Calculated properties

La4Ag8MgIn3 (Pm-3m, #221)
functional: PET-MAD-S 1.6 (machine-learned potential)
enthalpy of formation: -0.4 eV per atom

TiW2 (Fmmm)
functional: SevenNet-l3i5 (machine-learned potential)
enthalpy of formation: 0.0 eV per atom

TiWO4 (Pc, #7)
functional: PBE
remark: doubtful: it includes the strain energy of another functional's geometry
enthalpy of formation: -2.3 eV per atom

WTe2 (Pmn2_1, #31), two-dimensional (2D) nanosheet, 1 layer
functional: PBE+D3(BJ)
enthalpy of formation: 0.0 eV per atom

InGaSb2 (Cm)
functional: LDA
remark: doubtful: it includes the strain energy of another functional's geometry
enthalpy of formation: 0.0 eV per atom

ordered Bi2S1.5Te1.5 (Cm, #8), two-dimensional (2D) nanosheet, 1 layer
functional: r2SCAN+rVV10
remark: doubtful: it includes the strain energy of another functional's geometry
enthalpy of formation: -0.3 eV per atom

Y2ScAlO6 (R-3, #148)
functional: MACE-MPA-0 (machine-learned potential)
enthalpy of formation: -3.5 eV per atom

beta-Bi2Pd
functional: PBEsol
remark: doubtful: it includes the strain energy of another functional's geometry
enthalpy of formation: -0.2 eV per atom

Sn2GeS3Se3 (P31m, #157)
functional: r2SCAN+D3(BJ)-ATM
enthalpy of formation: -0.4 eV per atom

TiRuGe (P4/nmm, #129)
functional: PBE
remark: doubtful: it includes the strain energy of another functional's geometry
enthalpy of formation: -0.5 eV per atom

Ba2Mg3Zr2Co2 (P2/m, #10)
functional: PBEsol
remark: doubtful: it includes the strain energy of another functional's geometry
enthalpy of formation: 0.1 eV per atom

B4 MgO
functional: revPBE+D3(BJ)
remark: doubtful: it includes the strain energy of another functional's geometry
enthalpy of formation: -2.5 eV per atom
experiment: MgO (cubic, Fm-3m): formation enthalpy = -601 kJ/mol

orthorhombic GeSe
functional: LDA
remark: doubtful: it includes the strain energy of another functional's geometry
enthalpy of formation: -0.2 eV per atom
experiment: formation enthalpy = -50.3 kJ/mol (298.15 K)

Zn6Se2STe3 (P31m)
functional: vdW-DF-cx
remark: doubtful: it includes the strain energy of another functional's geometry
enthalpy of formation: -0.5 eV per atom

LiSrSbS3 (P2_1/c, #14)
functional: PBE
enthalpy of formation: -1.2 eV per atom

SrB6 (Pm-3m, #221)
functional: PBEsol
enthalpy of formation: -0.4 eV per atom
experiment: formation enthalpy = -50.4 kcal/mol, or -0.312 eV/atom (298 K)

ordered InAs0.4Sb0.6 (I-4m2, #119)
functional: PET-OMAD-S (machine-learned potential)
enthalpy of formation: -0.1 eV per atom

M'-YTaO4
functional: LDA
enthalpy of formation: -3.7 eV per atom
experiment: formation enthalpy = -2067 kJ/mol (M' monoclinic, powder, 298 K, oxide melt solution calorimetry with literature oxide enthalpies)

TiPt2TeSSe4, two-dimensional (2D) nanosheet
functional: r²SCAN
enthalpy of formation: -0.6 eV per atom

Hf2VS6 (C2/m), sheet, 1 layer
functional: MACE-MPA-0 (machine-learned potential)
remark: doubtful: it includes the strain energy of another functional's geometry
enthalpy of formation: -1.3 eV per atom

BeSiCTe (R3m), sheet, 1 layer
functional: PBE+D3(BJ)
enthalpy of formation: 0.7 eV per atom

gamma-GaSe
functional: PET-OMAD-S+D3(BJ) (machine-learned potential)
enthalpy of formation: -0.5 eV per atom
experiment: GaSe (phase not stated): formation enthalpy = -146.4 kJ/mol (298 K)

Al4Sb3As (P-43m)
functional: PBE+D3(BJ)
enthalpy of formation: -0.2 eV per atom

Mg2Zn2STe3 (Cm, #8)
functional: PBEsol
enthalpy of formation: -0.7 eV per atom

Co2NiSi6 (P-3m1, #164)
functional: PET-OMat-S (machine-learned potential)
enthalpy of formation: -0.4 eV per atom

In2GaAlS6 (R3, #146)
functional: PW91
remark: doubtful: it includes the strain energy of another functional's geometry
enthalpy of formation: -0.7 eV per atom

MgZn3SSeTe2 (Pm, #6)
functional: AM05
enthalpy of formation: -0.6 eV per atom

TiNb3 (Fm-3m, #225)
functional: MACE-MPA-0 (machine-learned potential)
enthalpy of formation: 0.0 eV per atom

Sn4S5TeSe2 (Cm)
functional: rVV10
remark: doubtful: it includes the strain energy of another functional's geometry
enthalpy of formation: -0.3 eV per atom

Li8SiGeO8 (Amm2, #38)
functional: PBEsol
enthalpy of formation: -2.2 eV per atom

ScSbSe2Te (R3m, #160), two-dimensional (2D) nanosheet, 1 layer
functional: PET-OMat-S+D3(BJ) (machine-learned potential)
enthalpy of formation: -0.8 eV per atom

WMoC (P3m1, #156)
functional: vdW-DF
remark: doubtful: it includes the strain energy of another functional's geometry
enthalpy of formation: 0.0 eV per atom